Calculated properties

When CsCl-type IrAl is calculated with PW91 (remark: doubtful), the electronic density of states near the Fermi level (within about 0.4 eV) is 0.270 states/eV per atom.

We ran GGA-PBEsol on the In2AlP2Sb (1 0 0) surface in Imm2 (film thickness 8.4 Å) and found that its ionization potential (IP) is 4.95 eV.

When an Al-on-C substitution (Al_C) in FeCSe3 in R-3c (1/6 substitution) is calculated with GGA-PBEsol, the electronic density of states near the Fermi level (within about 0.4 eV) is 0.589 states/eV per atom, the spin polarisation of the electronic states near the Fermi level is -0.25 %, the cell spin magnetic moment is 8.576 Bohr magnetons and the max. atomic spin moment m_s is 2.214 Bohr magnetons.

We ran PET-MAD-S 1.6 (machine-learned potential) on antifluorite Mg2Ge in Fm-3m and found that its Voigt–Reuss–Hill shear modulus is 45.74 GPa, its E_VRH is 107.4 GPa, its c11 is 119.2 GPa, its c12 is 22.90 GPa, its c44 is 44.18 GPa and its ν_VRH is 0.174. As measured, it has a shear modulus of 46.8 GPa (Voigt average from measured stiffnesses), a C11 of 118 GPa (single crystal, 298 K, adiabatic), a C12 of 23 GPa (sound velocities) and a C44 of 47 GPa (single crystal, 298 K, adiabatic).

When the chalcopyrite AgInTe2 (1 1 0) surface (film thickness 6.8 Å) is calculated with WC (remark: doubtful: it includes the strain energy of another functional's geometry), the γ_surf is 0.28 J m-2.

When AlGa2N3 in Cmc21 is calculated with r2SCAN+D3(BJ), the v_t (polycrystal) is 4.778 km s⁻¹ and the Debye temperature from elastic constants is 711.7 K.

When a free-standing 2D crystal of HfSn2Se6 in C2/m (1-layer slab) is calculated with PBE+D3(BJ), the ionization potential (IP) is 5.82 eV.

When the MgZn3S2Te2 (11-20) surface in P3m1 (film thickness 10.4 Å) is calculated with GGA-PBE, the theoretical E_g is 1.71 eV.